Sc6AlN7 (Immm)
functional: HISS
wavenumber of the lowest-lying optical phonon at the Brillouin zone centre (negative if imaginary): -95.55 cm-1

hexagonal CrSnO₂ (No. 194), under biaxial strain of -0.75% in the (112̄0) plane
functional: DFT-LDA
maximum spin magnetic moment on a single atom: 3.041 μB

rhombohedral CsAcSeTe (No. 160), uniaxial strain ε = -2.4% along [0001]
functional: PET-OMat-S (machine-learned potential)
wavenumber of the lowest-lying optical phonon at the Brillouin zone centre (negative if imaginary): 47.42 cm-1

tetragonal LaRu₂P₂ (No. 139)
functional: DFT (PBEsol)
average volume per atom: 17.1 Å³/atom

rhombohedral GeSbS₃ (No. 148)
functional: optPBE-vdW
average volume per atom: 25.1 Å³/atom

Ag2CdThTe4 (P2/m)
functional: MS0
computed minimum direct band gap: 0.774 eV

Tl2VF6 (Fm-3m), -0.8% uniaxial strain along [111]
functional: MACE-MPA-0 (machine-learned potential)
remark: without LO-TO splitting
ω_max(Γ): 578 cm-1

tetragonal ScAu₃Al₂ (No. 123)
functional: DFT (PBEsol)
bulk elastic modulus: 131 GPa

rhombohedral ScAlO₃ (No. 167)
functional: MN15-L
directionally averaged hole effective mass (harmonic mean): 0.910 m0

rhombohedral PtSe (No. 160), under biaxial strain of +2% in the (0001) plane
functional: MS-B86bl
computed bandgap: 0.00 eV

monoclinic Ru₄Al₇In₅ (No. 8)
functional: r2SCAN+D3(BJ)-ATM
E_f: -0.35 eV per atom

tetragonal Y₂SiMoO₈ (No. 82), under biaxial strain of +2.4% in the (001) plane
functional: DFT (PBEsol)
average volume per atom: 11.8 Å³/atom

rhombohedral Mg₄SSe₃ (No. 160)
functional: DFT (PBEsol)
remark: without LO-TO splitting
ω_max(Γ): 364 cm-1

monoclinic Ga₃AlNAs₃ (No. 6), under biaxial strain of +0.5% in the (001) plane
functional: r2SCAN meta-GGA
ΔE vs. the undeformed cell: 0.575 meV per atom
⟨σ_∥⟩ (tension positive): 0.947 GPa

CsTlIn2Cl4 (P2/m)
functional: vdW-DF2
remark: doubtful
m_e*: 0.49 m0

rhombohedral AgSiAs (No. 160)
functional: r2SCAN+D4
E_f: 0.07 eV per atom

PtAl3 (P63/mmc)
functional: HSE06 hybrid DFT
computed bandgap: 0.00 eV

orthorhombic Ca₂CuO₃ (No. 71)
functional: PET-MAD-S 1.6 (machine-learned potential)
remark: without LO-TO splitting
ω_max(Γ): 655 cm-1
measured: highest zone-centre phonon = 670 cm⁻¹ (powder, FTIR transmission)

tetragonal GaAl₄P₅ (No. 82), under biaxial strain of +1.6% in the (001) plane
functional: DD-RSH-CAM
computed minimum direct band gap: 3.017 eV

cubic MgScPdSn (No. 216)
functional: BLYP
wavenumber of the lowest-lying optical phonon at the Brillouin zone centre (negative if imaginary): 28.85 cm-1

hexagonal Mg₂LaCdP₃ (No. 194), with the lattice vectors of Mg₂LaZnP₃
functional: r2SCAN meta-GGA
average nearest-neighbor distance: 2.576 Å
mean distance d_avg of the 3 nearest atoms from the Cd site: 2.384 Å

tetragonal RbCaH₂F (No. 123)
functional: N12
average volume per atom: 17.7 Å³/atom

Ag2CuSiSSe3 (Cm)
functional: DFT (PBEsol)
D(E) averaged from about 0.2 eV below to about 0.2 eV above E_F: 0.609 states/eV per atom

cubic Ni₂GeO₄ (No. 227), under biaxial strain of -2% in the (001) plane
functional: r2SCAN meta-GGA
maximum spin magnetic moment on a single atom: 1.670 μB
ΔE vs. the undeformed cell: 8.472 meV per atom
⟨σ_∥⟩ (tension positive): -7.031 GPa
measured: unstrained Ni2GeO4 (cubic, Fd-3m): ordered moment = 2.2 μB (for Ni, 4.2 K)